Computed values

We ran r2SCAN on Pb₇SSe₄Te₂ (space group R3̄m) and found that its lattice constant a is 4.420 Å, its lattice constant c is 75.72 Å, its density is 7.984 g/cm³, its mean distance to the nearest neighbour is 3.100 Å, its shortest distance from Pb to its first shell of neighbours is 3.028 Å and its longest distance from Pb to its first shell of neighbours is 3.235 Å.

When MnNi₂ (space group P2₁/m) (+3% axial strain in the [100] direction) is calculated with PBEsol, the lattice constant a is 2.555 Å, the lattice constant b is 4.015 Å, the lattice constant c is 6.505 Å, the density is 8.745 g/cm³, the mean distance to the nearest neighbour is 2.451 Å and the shortest distance from Ni to its first shell of neighbours is 2.439 Å.

We ran r2SCAN on TlSe-type In₀.₅Ga₀.₅Se (space group I4/mcm) (+2.4% axial strain in the [110] direction) and found that its lattice constant a is 8.182 Å, its lattice constant c is 6.313 Å, its density is 5.385 g/cm³, its mean distance to the nearest neighbour is 2.613 Å, its shortest distance from In to its first shell of neighbours is 3.157 Å and its longest distance from In to its first shell of neighbours is 3.482 Å. In experiments on unstrained In0.5Ga0.5Se (I4/mcm), a = 8.051, c = 6.317 Å (X-ray diffraction).

When β-CeZnPO (under biaxial strain of +0.75% in the (101̄0) plane) is calculated with PBEsol, the lattice constant a is 3.923 Å, the lattice constant c is 30.68 Å, the density is 6.113 g/cm³, the mean distance to the nearest neighbour is 2.358 Å, the shortest distance from P to its first shell of neighbours is 2.381 Å and the longest distance from P to its first shell of neighbours is 2.526 Å. In the lab, unstrained CeZnPO (R-3m) shows a = 4.012, c = 31.21 Å.

When GeSi2O6 (space group C222) is calculated with r2SCAN, the lattice constant a is 5.119 Å, the lattice constant b is 9.025 Å, the lattice constant c is 5.658 Å, the density is 2.856 g/cm³ and the mean distance to the nearest neighbour is 1.623 Å.

We ran PBEsol on Co3CuAl2 (space group P3m1) (at 3 GPa) and found that its lattice constant a is 2.588 Å, its lattice constant c is 11.85 Å, its density is 7.110 g/cm³, its mean distance to the nearest neighbour is 2.443 Å, its shortest distance from Cu to its first shell of neighbours is 2.506 Å and its longest distance from Cu to its first shell of neighbours is 2.588 Å.

When NbO (space group Pm3̄m) (+0.75% axial strain in the [111] direction) is calculated with r2SCAN, the lattice constant a is 4.222 Å, the density is 7.211 g/cm³, the mean distance to the nearest neighbour is 2.111 Å, the shortest distance from O to its first shell of neighbours is 2.111 Å, the longest distance from O to its first shell of neighbours is 2.111 Å and the mean transverse strain is -0.223 %. In experiments on unstrained NbO (Pm-3m), a = 4.21 Å (X-ray diffraction) and the density is 7.3 g/cm³ (X-ray).

When chalcopyrite CdSiAs₂ (+1% axial strain in the [001] direction) is calculated with HSE06, the lattice constant a is 5.893 Å, the lattice constant c is 11.06 Å, the density is 5.022 g/cm³, the mean distance to the nearest neighbour is 2.437 Å, the shortest distance from As to its first shell of neighbours is 2.366 Å and the longest distance from As to its first shell of neighbours is 2.650 Å. As measured, unstrained CdSiAs2 (chalcopyrite, I-42d) has a = 5.884, c = 10.882 Å (298 K) and a density of 5.12 g/cm³ (X-ray density, X-ray diffraction).

We ran r2SCAN on Sc₃O (space group P6₃22) (under biaxial strain of +1% in the (0001) plane) and found that its lattice constant a is 5.706 Å, its lattice constant c is 5.187 Å, its density is 3.426 g/cm³, its mean distance to the nearest neighbour is 2.259 Å, its shortest distance from O to its first shell of neighbours is 2.259 Å and its longest distance from O to its first shell of neighbours is 2.259 Å.

When Sb₂SSe₂ (space group P3̄m1) is calculated with rev-vdW-DF2, the lattice constant a is 3.997 Å, the lattice constant c is 9.640 Å, the density is 5.397 g/cm³ and the mean distance to the nearest neighbour is 2.824 Å.

We ran r2SCAN on La₅SbBi₄ (space group I4/m) (+1% axial strain in the [001] direction) and found that its lattice constant a is 10.48 Å, its lattice constant c is 6.704 Å, its density is 7.447 g/cm³, its mean distance to the nearest neighbour is 3.298 Å, its shortest distance from La to its first shell of neighbours is 3.283 Å and its longest distance from La to its first shell of neighbours is 3.352 Å.

We ran r2SCAN on Ti₄CoAl₃ (space group Cm) (under biaxial strain of -1% in the (001) plane) and found that its lattice constant a is 10.43 Å, its lattice constant b is 2.992 Å, its lattice constant c is 9.081 Å, its density is 4.519 g/cm³, its mean distance to the nearest neighbour is 2.602 Å and its shortest distance from Al to its first shell of neighbours is 2.521 Å.

When Pb₆SSe₄Te (space group P3m1) (under biaxial strain of +2.4% in the (0001) plane) is calculated with HSE06, the lattice constant a is 4.483 Å, the lattice constant c is 20.93 Å, the density is 7.835 g/cm³, the mean distance to the nearest neighbour is 3.103 Å, the shortest distance from S to its first shell of neighbours is 3.044 Å and the longest distance from S to its first shell of neighbours is 3.045 Å.

We ran r2SCAN on La2IrIn8 (space group P4/mmm) and found that its lattice constant a is 4.732 Å, its lattice constant c is 12.43 Å, its density is 8.286 g/cm³, its mean distance to the nearest neighbour is 3.080 Å, its shortest distance from In to its first shell of neighbours is 2.783 Å and its longest distance from In to its first shell of neighbours is 3.391 Å. In experiments on La2IrIn8 (P4/mmm), a = 4.706, c = 12.312 Å (293 K, diffraction).

We ran r2SCAN on Al3BP3Sb (space group Amm2) and found that its lattice constant a is 3.828 Å, its lattice constant b is 7.647 Å, its lattice constant c is 10.95 Å, its density is 3.174 g/cm³ and its mean distance to the nearest neighbour is 2.218 Å.

When Cu3SbSe4 (space group I-42m) (+1% uniaxial strain along [001]) is calculated with r2SCAN, the lattice constant a is 5.643 Å, the lattice constant c is 11.40 Å, the density is 5.746 g/cm³, the mean distance to the nearest neighbour is 2.428 Å, the shortest distance from Se to its first shell of neighbours is 2.401 Å and the longest distance from Se to its first shell of neighbours is 2.611 Å. Measurements on unstrained Cu3SbSe4 (I-42m) find a density of 6 g/cm³ (298 K, pycnometric). Measurements on unstrained Cu3SbSe4 (tetragonal, I-42m) find a = 5.654, c = 11.256 Å.